DFT results

compound, symmetry, case, method, remark, result, measured
(100)-oriented Ag8Pd surface, "I4/mmm, tetragonal", 8.6 Å film, DFT-HSE06, -, work function Φ 3.99 eV, -
CdCa2I6, "C2/m, monoclinic", "freestanding sheet, 1 layer", DFT (LDA), doubtful: it includes the strain energy of another functional's geometry, ΔH_f -1.56 eV per atom, -
Rh5CrMg2B2, "P4/mbm, tetragonal", "C on the B site (C(B)), 1 in 8", MACE-MPA-0 (machine-learned potential), not the ground state, substitution energy 1.83 eV, -
HfTaNb, P3m1, "(11-20) surface, 9.4 Å film", PET-OMAD-S (machine-learned potential), -, γ_surf 1.97 J/m^2, -
Pt4Fe3Ti2, "C2/m, monoclinic", -, DFT-PBEsol, -, D(E) averaged from about 0.2 eV below to about 0.2 eV above E_F 0.807 states/eV per atom; electron spin polarization in an energy window around E_F -21.47 %; shear modulus (VRH average) 93.59 GPa; VRH-averaged elastic modulus E 245.6 GPa; largest atomic spin magnetic moment 2.618 μ_B; Voigt-Reuss-Hill Poisson ratio ν_VRH 0.312, -
Al2Sc6N, "Fm-3m, cubic", "Ga on the Al site (Ga(Al)), 1 in 8", DFT-r2SCAN, -, lattice parameter a 8.855 Å; average distance from the dopant site to its 12 nearest neighbors 3.125 Å; ΔV/V (per-atom volumes) -0.366 %, -
Ti2WSiC4, "Pm, monoclinic", -, optB88-vdW, doubtful: it includes the strain energy of another functional's geometry, ΔH_f -0.06 eV per atom, -
(101)-oriented Cu4La3P4O2 surface, "I4/mmm, tetragonal", 11.8 Å film, r²SCAN+rVV10, doubtful: it includes the strain energy of another functional's geometry, γ_surf 1.27 J/m^2, -
Chevrel phase CeMo6Se8, R-3, "neutral Mo-on-Se antisite (3-fold site), 30-atom cell", MS-PBEl, "doubtful: the moment doesn't fit the electron count, so bands are partly filled on this k-mesh", total spin moment per cell 2.124 μ_B; largest atomic spin magnetic moment 0.885 μ_B, -
Cr2CuTe4, "I4_1/amd, tetragonal", "Fe on the Cu site (Fe(Cu)), 1 in 4", r²SCAN+rVV10, doubtful, D(E) averaged from about 0.4 eV below to about 0.4 eV above E_F 0.340 states/eV per atom; electron spin polarization in an energy window around E_F -1.91 %; total spin moment per cell 27.01 μ_B, -
tin niobate, "C2/c, monoclinic", -, DFT-HSE06, -, cell volume per atom 13.0 A^3/atom, volume 12.87 Å³/atom (diffraction)
HgP2, "Cm, monoclinic", -, DFT-r2SCAN, -, shortest interatomic distance 2.255 Å, -
ordered W0.2Mo0.8Rh, "P4/mmm, tetragonal", -, DFT-PBEsol, -, bulk modulus B_0 302 GPa, -
SnSi7C2, Cm, "neutral Li interstitial, 30-atom cell, from the pure elements", DFT-PBEsol, -, energy of formation 0.10 eV, -
(100)-oriented Fe2Y3B2N3 surface, "I4/mmm, tetragonal", 5.1 Å film, DFT-PBEsol, -, magnetization M 0.32 Bohr magnetons per atom, -
Hg3Cs2I8, "P1, triclinic", "Tl on the Cs site (Tl(Cs)), 1 in 4", DFT-r2SCAN, -, substitution energy 2.27 eV, -
TiMoSe4, Cm, "sheet, 1 layer", vdW-DF3-opt2, -, D(E) averaged from about 0.2 eV below to about 0.2 eV above E_F 0.599 states/eV per atom, -
(001)-oriented B19 PtV surface, "Pmma, orthorhombic", 19.0 Å film, MACE-MPA-0 (machine-learned potential), -, γ_surf 1.83 J/m^2, -
(110)-oriented ordered Hf0.75Zr0.25C surface, "P4/mmm, tetragonal", 9.2 Å film, DFT-PBEsol, -, work function Φ 4.07 eV, -
MgCdS2, Cm, -, vdW-DF-C09, -, theoretical bandgap 2.10 eV, -
ordered Mg2.5Zn0.5Ga2, "P4/mmm, tetragonal", "neutral Ga vacancy (V(Ga)) (site 2 of 2), 40-atom cell", DFT-PBEsol, -, D(E) averaged from about 0.4 eV below to about 0.4 eV above E_F 0.373 states/eV per atom, -
(101)-oriented Rh3Cr2 surface, "I4/mmm, tetragonal", 7.8 Å film, DFT-PBEsol, doubtful, magnetization M 0.21 Bohr magnetons per atom, -
Cd4ZnSe4Te, Cm, -, DFT-r2SCAN, -, lattice parameter a 14.33 Å; b lattice parameter 4.324 Å; c-axis lattice parameter 10.61 Å, -
Y3ZnN, Cmcm, "(100) surface, 5.3 Å film", DFT-PBEsol, -, γ_surf 1.32 J/m^2, -
PtFeCa3SrO8, "Amm2, orthorhombic", -, DFT-HSE06, -, magnetization M 0.29 Bohr magnetons per atom, -
(010)-oriented ZnHg2Te3 surface, "Cc, monoclinic", 13.5 Å film, DFT-r2SCAN, -, γ_surf 0.22 J/m^2, -
(10-11)-oriented InZn2Ba4 surface, "R-3m, rhombohedral", 4.9 Å film, r²SCAN+SOC, -, work function Φ 2.03 eV, -
ZrCaP, "P4/nmm, tetragonal", -, DFT-PBEsol, without LO-TO splitting, highest Γ-point phonon frequency 283 cm⁻¹, -
(110)-oriented Sn4AuSb3 surface, "Pmn2_1, orthorhombic", 12.0 Å film, DFT-r2SCAN, -, IP 4.56 eV, -
BaZrP2, R-3m, "(11-20) surface, 9.8 Å film", r²SCAN+SOC, -, D(E) averaged from about 0.2 eV below to about 0.2 eV above E_F 0.186 states/eV per atom, -
iron monoaluminide, "Pm-3m, cubic", "Ir on the Fe site (Ir(Fe)), 1 in 16", DFT (LDA), doubtful: it includes the strain energy of another functional's geometry, substitution energy 0.49 eV, -
Ta5VCN5, P3m1, "neutral Ta vacancy (site 2 of 5), 48-atom cell", TASK, -, D(E) averaged from about 0.4 eV below to about 0.4 eV above E_F 0.236 states/eV per atom, -